compound  space group  system  functional  remark  average volume per atom [Å^3/atom]  experiment
BaScAgS2Se  Cmcm  -  PET-OMAD-S (machine-learned potential)  -  23  -
Mg2Cd2ZnSe5  Imm2  -  GGA-PBEsol  -  26  -
Ti3Ga  Pm-3n  -  LDA  -  15  Ti3Ga (P63/mmc): volume 16.54 Å³/atom (diffraction)
Cs4K2Rb2SeS3  Fmm2  -  GGA-PBEsol  -  41  -
Cu2ZnI4  P-42m  -  r²SCAN  -  31  -
Hf2ZrAu3Ag3Zn3  Imm2  -  optPBE-vdW  -  18  -
Co2AlSi  Immm  -  MACE-MPA-0 (machine-learned potential)  -  11  -
BaPdSiGe2  I4mm  biaxially strained by +3% in the (100) plane  MACE-MPA-0 (machine-learned potential)  -  22  -
AlSb  -  -  PET-MAD-S 1.6 (machine-learned potential)  -  30  volume 28.86 Å³/atom (diffraction)
orthorhombic LaGaO3  Pnma  -  r²SCAN  -  12  volume 11.78 Å³/atom (diffraction)
Cd6SeTe5  R3  -  Stillinger-Weber (force field)  -  33  -
YNi4Ge  Cmmm  -  PET-OMat-S (machine-learned potential)  -  14  -
CaPbCdO2I2  Cm  -  GGA-PBEsol  -  24  -
ilmenite-type ZnSnO3  R-3  uniaxial strain ε = +1.2% along [0001]  PET-MAD-S 1.6 (machine-learned potential)  -  11  -
In4Al2NP5  Pm  -  GFN1-xTB (tight binding)  -  23  -
Ca2AgCuS4  C2/m  -  HSE06  -  21  -
Ti3SnN2  P6_3/mmc  -  PET-MAD-S 1.6 (machine-learned potential)  -  13  -
HfAg5  P-62m  -  SOGGA11  -  19  -
Ca2AgAu4Sb3  P-4m2  -  GGA-PBEsol  -  23  -
RbScTe2  P6_3/mmc  biaxially strained by +0.8% in the (0001) plane  PET-OMAD-S (machine-learned potential)  -  33  -
Ti2AgCu  P4mm  -  LAK  -  16  -
TiWN  Imma  -  PET-MAD-S 1.6 (machine-learned potential)  -  12  -
wolframite-type NiMoO4  -  biaxially strained by -2% in the (001) plane  r²SCAN  not the ground state  10  -
Sr3Ga2O6  I4/mmm  -  GGA-PBEsol  -  13  -
SrAlGaPo4  I222  -  GGA-PBEsol  -  34  -
LuScSe2O6F2  Pm  -  SevenNet-l3i5 (machine-learned potential)  -  15  -
Sc4SSe3Te2  R3m  -  r2SCAN+D3(BJ)  -  25  -
TiZrSn2As2  P4mm  -  GGA-PBEsol  -  20  -
YMn2Si2  Fmmm  -  MACE-MPA-0 (machine-learned potential)  -  16  -
Sc2S3  R-3c  biaxially strained by +1.6% in the (11-20) plane  r2SCAN+rVV10  -  21  -
In3SbS2  Fmmm  -  GGA-PBEsol  -  24  -
NaFePb2O6  R3  -  MACE-MPA-0 (machine-learned potential)  -  13  -